CsCl-type AlFe by GGA-PBEsol -> ΔEf -0.33 eV/atom; vs measured: formation enthalpy = -50 kJ/mol, or -0.26 eV/atom (thermochemical measurement)
skutterudite CoAs3 (Im-3) by MS2 -> c33 271 GPa, c44 90.8 GPa, c66 90.8 GPa
ZrCuRbSe3 (Cmcm) by revPBE+D3 -> V/N 24.1 Å³/atom
Na3AlF6 (P21/c) by HSE -> ΔEf -3.27 eV/atom; vs measured: formation enthalpy = -3312 kJ/mol (298 K, Kubaschewski's thermochemical tables)
α-NbO2 (I41/a) by HSE -> a-axis length 13.705 Å, lattice parameter c 5.941 Å; vs measured: a = 13.71, c = 5.985 Å (diffraction)
Sn3CdCs2Se8 (P212121) by MS2 -> ΔEf -0.70 eV/atom
rock-salt NbC (Fm-3m) by vdW-DF2 -> c33 548 GPa, c44 153 GPa, c66 153 GPa; vs measured: C44 = 150 GPa (rock salt, single crystal)
α-BeSO4 by revTPSS -> a-axis length 4.586 Å, lattice parameter c 6.950 Å; vs measured: a = 4.493, c = 6.894 Å (tetragonal)
PtS (P42/mmc) by HSEsol -> calculated VBM–CBM gap 1.65 eV; vs measured: optical gap = 0.8 eV (300 K, direct)
ferroelectric NbLiO3 (R3c) by rev-vdW-DF2 -> a-axis length 5.149 Å, lattice parameter c 13.912 Å; vs measured: a = 5.152, c = 13.834 Å (powder XRD)
Ti2Sm2O5S2 (I4/mmm) by RPBE -> a-axis length 3.862 Å, lattice parameter c 23.513 Å; vs measured: a = 3.819, c = 22.964 Å (diffraction)
KI (Fm-3m), r2SCAN+rVV10 optimized structure by DD-r2SCANH with spin-orbit coupling -> calculated VBM–CBM gap 6.32 eV; vs measured: band gap = 6.34 eV (rock salt, mostly low-temperature values)
Ba2B6O13H4 (P21) by r2SCANh -> a-axis length 6.826 Å, b 8.703 Å, lattice parameter c 8.461 Å, angle β between lattice vectors a and c 100.68 deg
PdCs2Se8 (I41/acd) by r2SCANh -> a-axis length 15.195 Å, lattice parameter c 13.150 Å
cubic V4GaS8 by GGA-PBE -> bulk modulus K 74 GPa; vs measured: bulk modulus = 116.3 GPa (single crystal, 295 K, single-crystal synchrotron X-ray diffraction in a diamond anvil cell)
cryolite-type YK3F6 (P21/c) by PBE+D3 (remark: the highest of several in any direction) -> longitudinal-optical (LO) phonon frequency at the Brillouin zone center 455 cm^-1
orthorhombic AlGdO3 by GGA-PBEsol (remark: of the electrons alone, at long wavelengths, on the crystal relaxed again in that) -> RI 2.14, n_max − n_min 0.0343
PdCoO2 delafossite by vdW-DF-cx -> c33 564 GPa, c44 58.2 GPa, c66 100 GPa
CdSiP2 (I-42d) by revPBE -> effective isotropic shear modulus μ 38.5 GPa, polycrystalline Young's modulus E 97.7 GPa, Poisson's ratio of a randomly oriented polycrystal 0.268, c11 110 GPa, c12 48.2 GPa, c13 55.2 GPa
ZnCr2O4 (Fd-3m) by r2SCAN+D4 (remark: with HSE06's ε∞) -> highest Γ-point phonon frequency including LO-TO splitting 720 cm^-1
pyrochlore Os2KO6 by r2SCANh -> calculated VBM–CBM gap 0.00 eV; vs measured: band gap = 0 eV (β-pyrochlore, a metal, no gap)
Al2SiO6H2 (Pnma) by revPBE -> calculated minimum direct band gap 5.12 eV
zinc blende BP by LDA -> calculated VBM–CBM gap 1.14 eV; vs measured: band gap = 2.0 eV (zinc blende)
B2 ZnTm by r2SCAN0 -> a-axis length 3.506 Å; vs measured: a = 3.515 Å (CsCl type, X-ray powder diffraction)
Heusler SnTiPd2 by BLYP -> a-axis length 6.581 Å; vs measured: a = 6.335 Å (cubic MnCu2Al-type full Heusler, 300 K, powder XRD)
CsB3O5 (P212121) by LDA -> a-axis length 5.593 Å, b 8.252 Å, lattice parameter c 9.934 Å; vs measured: a = 6.213, b = 8.521, c = 9.17 Å (diffraction, on the paper's own axes)
Ga2SrO4 (P21/c) by LDA -> static dielectric constant κ 10.2; vs measured: static permittivity = 9.2 (ceramic, microwave frequency, sintered at 1275 C)
alpha-NiS by vdW-DF-cx -> a-axis length 3.417 Å, lattice parameter c 5.123 Å; vs measured: a = 9.616 Å (hexagonal)
orthorhombic bixbyite Mn2O3 by HSE -> calculated VBM–CBM gap 2.25 eV; vs measured: Mn2O3 (ζ, perovskite, P-1): band gap = 0.45 eV (direct)
HgBaS2 (Pmc21) by MS2 -> a-axis length 4.247 Å, b 14.386 Å, lattice parameter c 7.358 Å; vs measured: a = 4.217, b = 14.409, c = 7.335 Å (296 K, diffraction, on the paper's own axes)
InTi2C MAX phase by B3LYP -> V/N 15.3 Å³/atom
gamma-Si3N4 by BLYP -> a-axis length 7.841 Å; vs measured: a = 7.8 Å (γ, powder, X-ray diffraction)